DFT results

| Formula | Space group | lab value | Theory | Volume [A^3/atom] |
|---|---|---|---|---|
| tetragonal InCuSiSe$_{4}$ | I$\bar{4}$ | - | r2SCAN+rVV10 | 24.6 |
| orthorhombic SnNiLa | Pnma | - | r2SCAN+rVV10 | 22.0 |
| monoclinic Sn$_{7}$Ga$_{8}$FeF$_{40}$ | C2 | - | r²SCAN | 14.2 |
| maricite-type FeNaPO$_{4}$ | - | volume 11.43 Å³/atom (296 K, diffraction) | r2SCAN+rVV10 | 10.9 |
| orthorhombic ordered BiTe$_{0.5}$S$_{2.5}$ | Cmcm | - | r2SCAN+rVV10 | 30.4 |
| orthorhombic Ga2Hf2Tc | Pbam | - | r²SCAN | 17.2 |
| rhombohedral Zr$_{2}$PSe$_{2}$ | R$\bar{3}$m | - | r2SCAN+D4 | 22.6 |
| tetragonal GaMg$_{2}$AgTe$_{4}$ | I$\bar{4}$2m | - | HSEsol | 31.4 |